crystal	symmetry	case	theory	remark	calculated energy band gap [eV]	experimental value
barium vanadium oxide (BaV₈O₂₁)	P-1	-	G0W0 with spin-orbit coupling	-	2.48	-
LiAgMgZn₃Al₂O₈	P1	-	HSE	-	2.76	-
Ho2Te4O11	C2/c	-	HSE	4f levels left out	4.62	-
CdI2-type germanium diiodide	P-3m1	-	HSE	-	2.66	band gap 2.59 eV (optical measurement)
ruthenium hafnium silicide (Ru₂HfSi)	Fm-3m	-	r²SCAN	-	0.33	-
indium tantalum nitride (InTaN₂)	Pna2₁	-	HSE	-	2.76	-
magnesium scandium niobium oxide (MgSc₅Nb₆O₂₄)	P-1	-	HSE	-	2.08	-
lithium gallium tin oxide (LiGaSn₂O₆)	Pnn2	-	DD-r2SCANH with spin-orbit coupling	-	5.22	-
tellurium disulfide (TeS₂)	Pbca	-	rev-vdW-DF2	-	1.12	-
GdSI	Pmmn	-	HSE	-	3.54	-
Mg₇CdWO₄(SO₄)₇	Cm	-	r2SCAN0	-	7.86	-
Cu₂BeSiTe₄	I-42m	-	HSEsol	-	0.86	-
magnesium orthotellurate (Mg₃TeO₆)	Pna2₁	-	HSE	-	4.78	-
lutetium carbodiimide (Lu₂(CN₂)₃)	P6/mmm	-	r²SCAN	-	3.17	-
Ba4LaAsS4	I4/m	-	HSE	-	1.51	-
o-MgB₁₂C₂	-	-	DD-r2SCANH	-	3.14	-
rhodium platinum silicide (RhPt₅Si₂)	P2₁/m	no spin	r²SCAN	-	0.00	-
mercury indium tin phosphide (HgIn₂SnP₄)	P-42m	-	r2SCAN+rVV10	-	0.31	-
Mg₃GeTe	R-3m	-	an optimally tuned hybrid with spin-orbit coupling	-	1.17	-
Cu₇HfTa₇TcN₁₆	C2/m	-	HSE	-	1.24	-
scandium zirconium sulfide (Sc₂Zr₃S₉)	R-3m	-	DD-r2SCANH with spin-orbit coupling	-	2.06	-
intermetallic NbRuAu	Pmma	-	r²SCAN	-	0.00	-
Ba3IrO6	P21/c	-	HSE	-	1.88	-
zinc indium tin nitride (Zn₅In₂Sn₅N₁₂)	Cm	-	TASK	-	0.20	-
W2Se3S	Cmce	-	HSE	-	1.68	-
MnO2	Pnma	-	HSE	-	2.41	MnO2 (pyrolusite, P42/mnm): band gap 0.25 eV
quaternary Heusler MnCoRhSn	F-43m	-	r²SCAN	-	0.00	-
aluminium niobate (AlNbO₄)	I4₁md	-	r²SCAN	-	2.60	-
Cs3BC7	C2221	-	HSE	-	0.00	-
CsIn2SbSe2	P-4m2	-	HSE	-	0.88	-
thallium yttrium selenide (TlYSe₂)	Fd-3m	-	HSE06+D3	-	1.55	-
CdIn₂GeAs₄	I-42m	-	HSE	-	0.47	-